Computed values

PBE+D3 predicts that alpha-Na2B4O7 (space group P-1) has a computed minimum vertical gap between the valence and conduction bands of 4.77 eV.

In experiments on CdF2 (Fm-3m), the smallest direct gap is 8.7 eV. HSEsol predicts that fluorite CdF2 has a computed minimum vertical gap between the valence and conduction bands of 5.69 eV.